Sb6SeTe8 (#8), under +3.6% shear between [010] and [001] / HSE06@PBE (remark: doubtful: the step to a band edge, which was taken from another method's bands, may not hold here) / calculated E_gap: 0.00 eV
InTe, sheet / LDA / calculated E_gap: 1.66 eV
SSeZr, two-dimensional (2D) nanosheet, +1% in-plane biaxial strain / HSE06 / calculated E_gap: 1.48 eV
Co3NiSi4 (#146), [0001] axis strained uniaxially by +2.4% / PBE / calculated E_gap: 0.00 eV
Na2S2Zn (#72) / r2SCAN / calculated E_gap: 2.94 eV
CsCl-type MgPd / PBEsol / calculated E_gap: 0.00 eV
W3NbS8 (P-6m2), +3% biaxial strain in the (0001) plane, other dimensions held / r²SCAN+rVV10 / calculated E_gap: 0.00 eV
AlGaO3 (#161) / PBEsol / calculated E_gap: 4.15 eV; vs expt.: AlGaO3 (alloy, R-3c): band gap 6.45 eV (film, XPS energy-loss onset)
antiperovskite CFe3Ga / PBEsol / calculated E_gap: 0.00 eV
Mo2SSe7Sn2 (#156) / HSEsol / calculated E_gap: 0.00 eV
Bi2GeTe4, two-dimensional (2D) nanosheet, uniaxially strained by +2% along a shortest lattice vector / PBE0@PBE / calculated E_gap: 1.23 eV
Ba4P2FCl (C2/m), +1% biaxial strain in the (010) plane / HSE06@PBE / calculated E_gap: 1.77 eV